Simulation summary

- InBiSe₃ in R3̄m, spin-restricted: rev-vdW-DF2 V/N 27 Å³ per atom
- Cu₃TeS₃Cl in R3m: r²SCAN V/N 20 Å³ per atom [experimental value: volume 20.25 Å³/atom (diffraction)]
- Au₇MgBa₁₂ in R3̄: r²SCAN V/N 43 Å³ per atom
- ordered InSb₀.₅P₀.₅ in P4̄m2: HSE06 V/N 30 Å³ per atom
- Ir₂LaB₂ in Fddd: r²SCAN V/N 15 Å³ per atom
- SmNaTe₂ in R3̄m: r2SCAN+rVV10 V/N 32 Å³ per atom
- SrBaSiS₄ in Pnma: r²SCAN V/N 25 Å³ per atom
- VZn₂O₄ in Imma: r2SCAN+U V/N 11 Å³ per atom
- La2BiTe in I41/amd: r²SCAN V/N 36 Å³ per atom
- Bi3InNb12O36 in Cm: r2SCANh V/N 13 Å³ per atom
- ordered Sc₀.₂₅In₀.₇₅N in Cm: r²SCAN V/N 15 Å³ per atom
- Bi₂OsTi₄ in I4/mcm: PBEsol V/N 20 Å³ per atom
- SnHg₇Cs₁₆I₈Br₂₄ in Cm: HSE06 V/N 47 Å³ per atom
- RuLa₄ in I4₁/amd: r2SCAN+rVV10 V/N 34 Å³ per atom
- MgCoGe2 in Cmcm: r²SCAN V/N 15 Å³ per atom
- Sc2Hf3N4 in C2/m: r²SCAN V/N 13 Å³ per atom